Calculated properties

r²SCAN+U run on Rh11VO18 in Pc, #7 finished: computed band gap = 1.01 eV
HSE06 run on chalcopyrite CdSnP2 finished: computed least direct gap = 1.20 eV; vs observed: band gap 1.17 eV
r2SCAN run on Sr3WO6 in P21/c, #14, (112) face finished: surface energy = 0.94 J/m2
Boltzmann equation in the hybrid HSE06 run on TlCdSbS3 in Pmn21, temperature: 300 finished: mean lattice thermal conductivity at 300 K by the Boltzmann equation in HSE06 = 0.42 W/(m K), lattice thermal conductivity in its worst direction at 300 K by the Boltzmann equation in HSE06 = 0.32 W/(m K), ratio of the best direction's lattice thermal conductivity to the worst's at 300 K by the Boltzmann equation in HSE06 = 1.64, mean width of the phonons, as a share of their frequency, in HSE06 at 300 K = 5.5 %, share of the lattice thermal conductivity that is tunnelling between modes in HSE06 at 300 K = 32 %